Computed values

r²SCAN run on ZnIn3Pb3 (P4/nmm) finished: bulk modulus = 38 GPa
HSE06 run on In6S7 (P21/m) finished: calculated least direct gap = 0.81 eV, calculated band gap with spin-orbit coupling = 0.81 eV; vs lab value: band gap = 0.93 eV (optical band-edge spectroscopy), band gap = 0.75 eV (intrinsic dark conductivity)
r²SCAN run on AlTaO4 (I41md) finished: shear modulus = 129 GPa, Young's modulus = 328 GPa
r²SCAN run on Pt3Pb2S2 (R-3m) finished: density = 11.54 g/cm³, energy above competing phases = 54 meV/atom, states at Fermi level = 0.10 per eV per atom
HSE06 run on NaBO2 (I-42d) finished: formation energy = -2.25 eV per atom; vs lab value: NaBO2 (R-3c): formation enthalpy = -977 kJ/mol (298 K)
r2SCAN+rVV10 run on NaAlS2 (Pbca) finished: density = 2.18 g/cm³, energy above competing phases = 11 meV/atom, cohesive energy = 4.17 eV/atom
r²SCAN run on BeGeAs2 (I-42d) finished: bulk modulus = 77 GPa
r2SCAN+rVV10 run on (110) ordered GaTiTa0.75Nb0.25O6 surface (Pm) finished: surface energy = 1.36 J/m²
r²SCAN run on Ba2Sr2NiCrOs2O12 (R-3m) finished: largest atomic moment = 2.19 μB, magnetisation = 0.19 T, size of the spin polarisation at Fermi level = 100 %, lead of parallel spins over the best other order = -132 meV per magnetic atom
r²SCAN run on LiRu2Si (Fm-3m) finished: formation energy = -0.34 eV per atom
the Bethe-Salpeter equation (on r2SCAN's bands) run on HfGeCl6 (R-3) finished: binding energy of the lowest singlet exciton by the Bethe-Salpeter equation = 0.452 eV, height of the first bright exciton above the lowest singlet = 0.000 meV, separation of the lowest singlet from the first that isn't dark = 0.000 meV, total oscillator strength of the first bright exciton = 2.00 per nm³, best-polarised oscillator strength of the first bright exciton = 6.0 per nm³, height of the lowest singlet exciton above the lowest triplet = 210.8 meV
PBEsol run on (001) Re2IrAl2 surface (I4/mmm) finished: work function = 4.39 eV
a model fitted to full electron-phonon transport (PBEsol, on bands fitted to HSE06's, with spin-orbit coupling) run on wurtzite BeTe finished: best power factor with holes, as a mean over directions, by a model fitted to full matrix elements = 19 μW/(cm K²)
r2SCAN+U run on Na2NiO2 (Cmc21) finished: volume = 11.6 Å³ per atom; vs lab value: volume = 11.84 Å³/atom (diffraction)
r2SCAN+rVV10 run on KB15N15(N3) (Pm) finished: volume = 10.1 Å³ per atom
isotropic Eliashberg theory in r2SCAN run on AgIn6Se7 (R-3) finished: superconducting temperature by isotropic Eliashberg theory in r2SCAN = 4.1 K
HSE06 run on Ca2ZnAs2 (Pm) finished: calculated least direct gap = 0.66 eV
r2SCAN+U run on Mg6B14O25NI (F23), nonmagnetic calculation finished: formation energy = -2.69 eV per atom
r2SCAN, static, by perturbation theory run on antiferroelectric NH4H2PO4 finished: largest static d for like polarisations = 0.32 pm/V, powder-averaged static d = 0.24 pm/V
derived from AMSET without the carriers' screening of phonons (r2SCAN's bands fitted to HSE06's, with spin-orbit coupling), and from the phonons' Boltzmann equation (r2SCAN) run on ordered Hg0.5Zn0.5Te (P-4m2) finished: peak figure of merit with holes at 900 K for the lattice scaled from 300 K = 1.36
phonons alone in r2SCAN, at 300 K run on LiRu7Rh4 (P-6m2), spin-orbit: if heavy finished: phonon-limited resistivity at 300 K in r2SCAN, with any correction for spin-orbit coupling = 10.80 μΩ cm, mean free path of electrons at 300 K in r2SCAN, with any correction for spin-orbit coupling = 6.5 nm
r²SCAN run on AlReO4 (C2/m) finished: magnetic moment = 0.00 μB per atom
r2SCAN+rVV10 run on (01-14) PtSn3Se4S4 surface (P-3m1) finished: surface energy = 0.54 J/m²
HSE06 run on Na4Ni2Si23 (P42/mmc) finished: volume = 18.5 Å³ per atom
r²SCAN run on CuAl4O8H3 (P-6m2) finished: density = 3.83 g/cm³, cohesive energy = 5.42 eV/atom
DD-r2SCANH with spin-orbit coupling run on MgHfF6 (Fm-3m) finished: calculated band gap = 13.80 eV
r²SCAN run on MgTe (Fm-3m) finished: magnetic moment = 0.00 μB per atom
LDA run on TiCu3Au (Cm) finished: volume = 12.9 Å³ per atom
r²SCAN run on MnAlSi (P4/nmm), (100) surface finished: work function = 4.73 eV
r²SCAN run on CuPdO2 (Pmmm) finished: formation energy = -0.66 eV per atom
a learned potential, on a structure that the potential relaxed and DFT didn't run on Ti2Nb2W2Zn (R-3m) finished: volume by a learned potential, on a structure that it relaxed and DFT didn't = 16.36 Å³ per atom, formation energy by a learned potential, on a structure that it relaxed and DFT didn't = -0.002 eV per atom, energy above rivals by a learned potential, on a structure that it relaxed and DFT didn't = 98 meV per atom
PBE0 run on orthorhombic CsReO4 finished: formation energy = -1.89 eV per atom; vs lab value: formation enthalpy = -1076 kJ/mol (298 K)